Simulation summary

ordered Al0.75In0.25N (#215)
functional: r²SCAN+D4
computed band gap: 2.89 eV

Li2MnFeO4 (#119), -2% [110] uniaxial strain
functional: DFT-PBE
computed band gap: 0.00 eV

B2 AuZn (#221), (001) plane strained biaxially by -2%
functional: DFT-PBEsol
computed band gap: 0.00 eV
lab value: unstrained AuZn (CsCl type, Pm-3m): band gap 0 eV (a metal, no gap)

ordered Zn0.5Cd0.5In2Se4 (#5), +0.5% [001] uniaxial strain
functional: HSE06@PBE
computed band gap: 1.76 eV

2H-Si
functional: DFT-PBE
computed band gap: 0.45 eV
lab value: band gap 1.2 eV (4-layer polytype, optical transmission)

Janus SnSSe, external pressure of 1.5 GPa
functional: r²SCAN+D3(BJ)
computed band gap: 0.86 eV
lab value: SnSSe (alloy, P-3m1): band gap 1.59 eV (nanostructure, diffuse reflectance)

ordered Ta0.25Nb0.75As0.5P0.5 (#25)
functional: hybrid DFT (HSE06)
computed band gap: 0.00 eV

sphalerite ZnTe
functional: GW (G0W0 from PBE)
computed band gap: 1.99 eV
lab value: band gap 2.26 eV (cubic, 300 K)

cubic perovskite KNbO3, (001) plane strained biaxially by +1%
functional: HSE06@PBE
computed band gap: 3.36 eV

NaNbO3 (#221), keeping the NaWO3 lattice
functional: DFT-PBE
computed band gap: 1.60 eV
lab value: unstrained NaNbO3 (cubic perovskite, Pm-3m): band gap 3.29 eV

Bi2Te3, free-standing 2D crystal
functional: HSE06@PBE
computed band gap: 1.36 eV

TiSiO4 (Cmmm)
functional: hybrid DFT (HSE06)
computed band gap: 2.68 eV

Mn2NiCo (#25)
functional: DFT (LDA)
computed band gap: 0.00 eV

ordered Sc0.5In0.5N (#166)
functional: RPBE
computed band gap: 1.92 eV

Cu3BrI2 (#8), Cm atomic arrangement
functional: vdW-DF
computed band gap: 0.96 eV

FeNiSi2 (#4), (001) plane strained biaxially by -3%
functional: DFT-PBE
computed band gap: 0.00 eV

Sn2Ge2Se5S3, sheet
functional: HSE06@PBE
computed band gap: 1.00 eV

BaZnCO3F2 (#176), (10-10) plane strained biaxially by +3%
functional: vdW-DF2
computed band gap: 5.07 eV

Al4Se3S (P3m1)
functional: GW (G0W0 from PBE)
computed band gap: 2.03 eV

ordered Mg0.5Cd0.5Te (#122), +3% [001] uniaxial strain, lateral dimensions fixed
functional: DFT-PBEsol
computed band gap: 1.37 eV

Pt3Ni3GeSi2 (#119)
functional: DFT-PBE
computed band gap: 0.00 eV

3C-SiC (#216), (111) plane strained biaxially by -1%
functional: DFT-PBE
computed band gap: 1.32 eV
lab value: unstrained SiC (F-43m): band gap 2.3 eV

ordered InP0.5As0.25Sb0.25 (#6), +1.5% [001] uniaxial strain
functional: DFT-PBE
computed band gap: 0.00 eV

rhombohedral Bi2Se3 (R-3m)
functional: GW (G0W0 from PBE)
computed band gap: 0.40 eV
lab value: band gap 0.27 eV (tetradymite, 298 K)

spinel CuRh2Se4
functional: DFT (r2SCAN)
computed band gap: 0.00 eV
lab value: band gap 0 eV (spinel, a metal, no gap)

h-BN (P63/mmc)
functional: HSE06@PBE
computed band gap: 4.79 eV
lab value: band gap 5.8 eV (hexagonal, 298 K)

InWAs3 (#167)
functional: TPSS
computed band gap: 0.00 eV

rock-salt CaO (#225), external pressure of 3 GPa
functional: PBE+D3
remark: doubtful
computed band gap: 3.64 eV
lab value: CaO (Fm-3m) at ambient pressure: band gap 7.0 eV

ScPSe2Te2 (#187)
functional: LDA (VWN)
computed band gap: 0.00 eV

cuprite Cu2O
functional: AM05
computed band gap: 0.58 eV
lab value: band gap 2.1 eV (298 K)

NaCrSe2 (#166)
functional: DFT (LDA)
computed band gap: 0.58 eV

PbTiI6 (#146)
functional: PBE0
computed band gap: 2.34 eV